Computed values

DFT (PBEsol) run on tetragonal HfW₄O₁₂ in No. 139, Mo-for-W substitution, substitution level 1/16 finished: energy of substitution = 0.24 eV
r²SCAN+SOC run on cubic Pd₂ZnIn in No. 225, neutral Zn-site vacancy, 32-atom supercell, elemental reference states finished: formation enthalpy = 1.26 eV
r²SCAN+rVV10+SOC run on monoclinic AuCu₃In in No. 15 finished: DOS near E_F (about ±0.4 eV) = 0.268 states/eV per atom
TM run on tetragonal Sc₅Se₄ in No. 87, neutral Se-site vacancy, in the scandium-rich limit, using a cell of 27 atoms (remark: doubtful: it includes the strain energy of another functional's geometry) finished: formation enthalpy = 1.55 eV
HSE06 hybrid DFT run on (001)-oriented tetragonal YCu₄P₂ surface in No. 136, d_slab = 9.4 Å (remark: doubtful: it includes the strain energy of another functional's geometry) finished: surface energy σ = 1.28 J m-2
HSE06 hybrid DFT run on monoclinic MgB₇ in No. 12, P-for-B substitution (site 1 of 5), substitution level 1/56 finished: calculated widest band gap in the vicinity of the Fermi level = 0.990 eV, calculated HOMO-LUMO gap = 0.526 eV [expt.: undoped MgB7 (Imma): band gap = 1.9 eV (single crystal, UV-vis spectroscopy)]
r²SCAN+D3(BJ) run on trigonal CuI in No. 164, S-for-I substitution, substitution level 1/18 finished: cell parameter a = 4.087 angstrom, cell length c = 7.142 angstrom, average distance from the impurity site to the 4 nearest atoms = 2.238 angstrom, change in average atomic volume = -1.271 %
DFT (PBEsol) run on SrCa3Sn4O12 in Pm, neutral O vacancy (site 3 of 8), 40-atom cell finished: calculated HOMO-LUMO gap = 1.093 eV
HSE06 hybrid DFT run on monoclinic Fr₂Na₃Br₅ in No. 12 finished: average volume per atom = 36.9 Å3/atom
r2SCAN meta-GGA run on orthorhombic BaGa₂Si₂ in No. 63 finished: DOS near E_F (about ±0.4 eV) = 0.156 states/eV per atom
DFT (PBEsol) run on monoclinic SrMgP₂O₇ in No. 5 finished: average volume per atom = 12.2 Å3/atom [expt.: SrMgP2O7 (P21/c): volume = 12.72 Å³/atom (293 K, diffraction)]
HSEsol run on CuIn4 in P4/nbm finished: calculated band gap = 0.00 eV
HSE06 hybrid DFT run on ZrAuAl₂, (001)-oriented film, slab thickness of about 13 Å, indexed in the ordered cell, Al atoms nearest the surface replaced with Ga finished: DOS near E_F (about ±0.2 eV) = 0.515 states/eV per atom
r2SCAN meta-GGA run on SrCuO2 in Cmcm, (100) surface, 7.2 Å film finished: DOS near E_F (about ±0.2 eV) = 0.267 states/eV per atom
HSE06 hybrid DFT run on (100)-oriented orthorhombic BaCaCdAs₂ surface in No. 36, d_slab = 8.8 Å finished: calculated E_g (direct) = 1.211 eV
TM run on (101̄0)-oriented hexagonal Sc₂TiB₆ surface in No. 191, d_slab = 4.6 Å finished: DOS near E_F (about ±0.2 eV) = 0.385 states/eV per atom
DFT (PBEsol) run on tetragonal Pb₄GeSe₅ in No. 79 (remark: without LO-TO splitting) finished: highest phonon wavenumber at q = 0 (without LO–TO splitting) = 151 1/cm
r2SCAN meta-GGA run on orthorhombic Mo₅RuIrAl in No. 25, neutral Ir-on-Ru antisite, 32 atoms/cell finished: DOS near E_F (about ±0.4 eV) = 0.583 states/eV per atom
HSE06 hybrid DFT run on (100)-oriented monoclinic Sr₂Pd₂Bi₃ surface in No. 12, d_slab = 5.3 Å finished: calculated band gap = 0.00 eV
r²SCAN+D3(BJ)+SOC run on tetragonal Ca₄YIn₅ in No. 123 (remark: doubtful: it includes the strain energy of another functional's geometry) finished: ΔE_f = -0.61 eV/atom
DFT-LDA run on Sc₅Si₂Te₂, (001)-oriented film, slab thickness of about 11 Å, indexed in the ordered cell, Sc atoms nearest the surface replaced with La finished: work function Φ = 2.43 eV
SevenNet-l3i5 (machine-learned potential) run on cubic HfIrCoIn in No. 216 (remark: without LO-TO splitting) finished: highest phonon wavenumber at q = 0 (without LO–TO splitting) = 157 1/cm
r2SCAN meta-GGA run on (112̄0)-oriented rhombohedral KGdS₂ surface in No. 166, d_slab = 6.1 Å finished: ionization potential = 4.33 eV
r2SCAN meta-GGA run on bandylite (H₄CuBO₄Cl), neutral Cu-site vacancy, 44 atoms/cell finished: net μ_spin per cell = 5 μB, maximum site-projected spin moment = 0.995 μB
DFT (PBEsol) run on (101)-oriented tetragonal Ca₃Mg₄ surface in No. 139, d_slab = 11.1 Å finished: work function Φ = 3.26 eV
HISS+SOC run on (100)-oriented orthorhombic La₂OSe₂ surface in No. 36, d_slab = 4.2 Å (remark: doubtful: it includes the strain energy of another functional's geometry) finished: surface energy σ = 0.57 J m-2
HSE06 hybrid DFT run on monoclinic In₂BiSbTe₄ in No. 10, neutral Te-site vacancy (next to 1 Bi, 3 In and 2 Sb), 32 atoms/cell finished: calculated HOMO-LUMO gap = 0.000 eV
HSE06 hybrid DFT run on monoclinic PtPdS₄ in No. 14, neutral S-site vacancy (next to 2 Pd and 1 S), 24 atoms/cell (remark: doubtful) finished: calculated widest band gap in the vicinity of the Fermi level = 0.653 eV
r2SCAN meta-GGA run on Ca3Sn2O7 in Cmc21 finished: calculated widest band gap in the vicinity of the Fermi level = 3.449 eV, calculated HOMO-LUMO gap = 3.449 eV
BLYP run on akimotoite (MgSiO3) in R-3, Rh substituting for Mg, 1 in 14 (remark: doubtful: it includes the strain energy of another functional's geometry) finished: energy of substitution = 6.62 eV
r2SCAN meta-GGA run on L12 MnPt3 in Pm-3m, Sb substituting for Pt, 1 in 24 finished: cell parameter a = 3.925 angstrom, average distance from the impurity site to the 12 nearest atoms = 2.807 angstrom, change in average atomic volume = 1.362 %
optB86b-vdW run on rhombohedral Sc₅C in No. 166 finished: DOS near E_F (about ±0.4 eV) = 1.357 states/eV per atom